Computed values

At the LDA level, SnNi3 (space group Pmmn, orthorhombic) shows an average volume per atom of 12.2 Å³/atom. In the lab, SnNi3 (Fm-3m) shows a volume of 13.37 Å³/atom (diffraction).
At the PBE level, ScNb (space group P-3m1, trigonal) (2/2 SL) shows an average volume per atom of 20.8 Å³/atom.